NaLiTi2S4 (P2/m), 1 + 1 superlattice
functional: r2SCAN
mass density: 3.074 g/cm^3
mean nearest-neighbour (NN) spacing: 2.522 Å
unit cell dimension a: 6.037 Å
b-axis lattice constant: 3.479 Å
c: 6.529 Å
conventional unit-cell parameter β: 90.09 deg

3R-tantalum disulphide (R3m)
functional: optB88-vdW
remark: doubtful: it includes the strain energy of another functional's geometry
E_f: -1.2 eV/atom
observed: TaS2 (hexagonal): formation enthalpy = -354 kJ/mol (298 K)

Sc2Zr3Ti3P4 (Pmn2_1), 2 + 2 superlattice
functional: r2SCAN
volume per atom: 17 Å³/atom

BaSr3In4As2P2 (Cm), 2 + 2 superlattice
functional: HSE06
E_f: -0.8 eV/atom

trititanium aluminide (Ti3Al) (Pmmn)
functional: PBEsol
E_f: -0.3 eV/atom
observed: Ti3Al (P63/mmc): formation enthalpy = -100 kJ/mol

LaYC4 (P4/mmm), 1 + 1 superlattice
functional: HSE06
density of states within about 0.4 eV of the Fermi energy: 0.248 states/eV per atom

Ag2SnP2 (P-3m1)
functional: RPA@r2SCAN
E_f: 0.2 eV/atom

D022 niobium trialuminide
functional: r2SCAN
volume per atom: 16 Å³/atom

HgCu2SbSe2S2 (Cm), 2 + 2 superlattice
functional: r2SCAN
E_f: -0.2 eV/atom

SrPd2GaSi (P4/nmm)
functional: optB88-vdW
remark: doubtful: it includes the strain energy of another functional's geometry
E_f: -0.7 eV/atom

TaNbTe4 (P3m1), 2 + 2 superlattice
functional: PBEsol+DMFT
calculated electronic band gap: 0.0 eV

Zr4RuRh3 (Amm2)
functional: PET-OMat-S (machine-learned potential)
E_f: -0.8 eV/atom